Simulation summary

LaSi6 in Cmcm was studied in PET-OMat-S (machine-learned potential), where its lowest optical-branch frequency at the BZ center (negative for an imaginary mode) equals 38.19 1/cm.
trigonal Al3B3N5P in P3m1 was studied in rev-vdW-DF2, where its V/N equals 10 Å^3/atom.
Within CHGNet 0.3.0 (machine-learned potential), monoclinic Ni4GeSi3 in P21 ((001) plane strained biaxially by -4.5%, remaining dimensions unchanged) is found to have a strain energy of 53.47 meV per atom and an average in-plane stress (tensile positive) of -17.75 GPa.
orthorhombic CdVO3 in Pnma was studied in PBE+U, where its V/N equals 14 Å^3/atom. As measured, CdVO3 (Pnma) has a volume of 13.39 Å³/atom (diffraction).
orthorhombic Hg3ZnTe4 in Cmmm was studied in WC (remark: doubtful: it includes the strain energy of another functional's geometry), where its E_form equals -0.1 eV per atom.
rhombohedral AlInO3 in R3c was studied in DFT-PBEsol, where its θ_D from the mean sound velocity equals 619.6 K.
orthorhombic Ca2In2O5 in Pmm2 was studied in DFT-PBE (remark: doubtful: it includes the strain energy of another functional's geometry), where its E_form equals -2.1 eV per atom.
tetragonal CdZnO2 in P-4m2 was studied in PET-OMat-S (machine-learned potential), where its bulk modulus K equals 108 GPa.
Within DFT-PBEsol, monoclinic GaAl2N3 in Cm (44% unlike-species pairs, Cm ordering) is found to have an E_form of -1.2 eV per atom.
rhombohedral AgYO2 in R-3m (with the lattice vectors of KYO2) was studied in DFT-PBE, where its calculated minimum direct band gap equals 1.368 eV.
Pb2HfTaO6 in P4/mmm (-0.5% biaxial strain in the (001) plane) was studied in DFT-PBE, where its density of states within about 0.2 eV of the Fermi energy equals 0.325 states/eV per atom.
Within PET-OMAD-S (machine-learned potential), orthorhombic Ti2NbCN2 in Amm2 (under biaxial strain of -1% in the (100) plane) is found to have a strain energy of 3.842 meV per atom and an average in-plane stress (tensile positive) of -6.416 GPa.
Within DFT (LDA), B2 CoAl in Pm-3m is found to have a Poisson's ratio (Voigt–Reuss–Hill average) of 0.252, an isotropic aggregate V_P of 7.562 km s⁻¹, a speed of sound (shear waves, polycrystal) of 4.355 km s⁻¹ and a θ_D from the mean sound velocity of 648.2 K. In experiments on it, the Debye temperature is 630 K (calorimetric, adiabatic low-temperature calorimetry).
Within DFT-PBE, Au in Im-3m is found to have a density of states within about 0.2 eV of the Fermi energy of 0.293 states/eV per atom and a mean Fermi speed of 13.72 10⁵ m/s.
Within DFT (r2SCAN), tetragonal thallium thiogallate in I4/mcm is found to have a V/N of 24 Å^3/atom.
Within DFT (LDA), rhombohedral Pb3SiS8 in R-3m (under biaxial strain of -0.8% in the (0001) plane) is found to have a length of lattice vector a of 7.531 Å, a unit cell dimension c of 16.83 Å, a crystal density of 5.460 g/cm³, a ⟨d_NN⟩ of 2.454 Å, a minimum first-shell distance around Pb of 2.662 Å and a maximum distance from Pb to its first-shell neighbors of 2.664 Å.
Within DFT (LDA), trigonal GeSi5 in P3m1 (with the lattice vectors of SnSi5) is found to have a calculated E_g of 0.5 eV.
trigonal MgCd2Zn5Te8 in P3m1 was studied in DFT-PBE, where its length of lattice vector a equals 4.450 Å, its unit cell dimension c equals 29.43 Å, its crystal density equals 5.254 g/cm³ and its ⟨d_NN⟩ equals 2.709 Å.
Within DFT-PBE, trigonal lanthanum yttriate in P3m1 (with the lattice vectors of LaScO3) is found to have a calculated E_g of 4.2 eV.
hexagonal silicon diphosphate in P63/m was studied in DFT (LDA), where its calculated E_g equals 6.3 eV.
hieratite (potassium silicofluoride) (+3% axial strain along [111] at fixed cross-section) was studied in DFT (LDA), where its strain energy equals 0.928 meV per atom and its axial stress under uniaxial loading (tensile positive) equals 1.412 GPa.
monoclinic PtAuSi2 in P21/m was studied in DFT (LDA), where its density of states within about 0.2 eV of the Fermi energy equals 0.309 states/eV per atom.
Within PET-MAD-S 1.6 (machine-learned potential), trigonal Hg4S3Te in P3m1 is found to have a bulk modulus K of 49 GPa.
Within hybrid DFT (HSE06), a 2D form of stannic selenide (under an in-plane biaxial strain of -1.5%) is found to have a calculated minimum direct band gap of 1.864 eV.